Formula & Symmetry & Case & expt. & Theory & Remark & Result \\
\hline
Ga$_3$LiCa & I-4m2, no. 119 & - & - & HSE06 & - & volume 20 Å³/atom \\
Cu$_2$BaO$_4$ & I4$_1$/a, no. 88 & - & - & r2SCAN & - & heat of formation -1.4 eV per atom \\
Ni2Se & Cmcm & - & - & HSE03 & - & density of states N(E) averaged over approximately E$_F$ ± 0.2 eV 0.600 states/eV per atom \\
MgC2 & P42/mnm & +1.5% biaxial strain in the (110) plane & - & r2SCAN & - & volume 13 Å³/atom \\
Sb$_2$STe$_2$ & Cm, no. 8 & pressure: 1.5 GPa & - & r2SCAN+D3(BJ) & - & unit-cell parameter a 14.82 Å; unit-cell edge length b 4.077 Å; cell length c 9.448 Å; ρ 6.199 g cm⁻³; average nearest-neighbor distance ⟨d$_{NN}$⟩ 2.712 Å; shortest bond length from Te to its first coordination sphere 2.803 Å \\
Al$_2$TiSr$_3$O$_9$ & P-3m1, no. 164 & - & - & PBEsol & - & volume 11 Å³/atom \\
MgGeAs2 & I-42d & - & - & mBEEF & - & median energy of optical transitions 4.210 eV \\
tin(II) telluride (SnTe) & P6$_3$/mmc, no. 194 & - & SnTe (Fm-3m): Poisson's ratio = 0.3 (ultrasonic pulse echo), longitudinal speed of sound = 3.23 km/s (298 K), transverse speed of sound = 1838 m/s; SnTe (cubic, Fm-3m): Debye temperature = 140 K & r2SCAN & - & elastic constant C$_{33}$ 82.17 GPa; elastic constant C$_{44}$ 35.26 GPa; VRH Poisson's ratio 0.281; polycrystalline longitudinal sound velocity 3.307 km/s; polycrystalline transverse sound velocity 1.825 km/s; Θ$_D$ (elastic) 188.9 K \\
C10F8 & P21/c & +2.4% uniaxial strain along [010] & - & HISS & - & calculated energy band gap 4.3 eV \\
AlCaF$_6$ & Fm-3m, no. 225 & - & - & r2SCAN & - & density of states N(E) averaged over approximately E$_F$ ± 0.2 eV 1.409 states/eV per atom \\
MoCuAl2 & P4/mmm & +2.4% biaxial strain in the (100) plane & - & LDA & - & density of states N(E) averaged over approximately E$_F$ ± 0.2 eV 0.629 states/eV per atom; Fermi velocity averaged over the Fermi surface 3.499 10⁵ m/s; strain energy E$_s$ 8.183 meV/atom; direction-averaged in-plane stress σ$_{ip}$ (positive for tension) 3.960 GPa \\
Li$_2$MgSiS$_4$ & C2, no. 5 & - & - & RPA@r2SCAN & doubtful: it includes the strain energy of another functional's geometry & energy relative to the I-42m ordering -8.519 meV/atom \\
Nd₂AlNO₃ & I4mm & - & volume = 12.28 Å³/atom (diffraction) & BEEF-vdW & - & volume 13 Å³/atom \\
SnRb$_2$BrI$_3$ & I4mm, no. 107 & - & - & PBEsol & - & hole effective mass m$_h$* harmonically averaged over directions 0.114 m₀ \\
AlNi$_6$Fe$_5$ & Immm, no. 71 & ε = +1.5% along [001], all other strain components zero & - & PBEsol & - & magnetization M 1.3 μ_B/atom \\
VPbF$_6$ & R-3, no. 148 & - & - & PBEsol & doubtful & heat of formation -2.7 eV per atom \\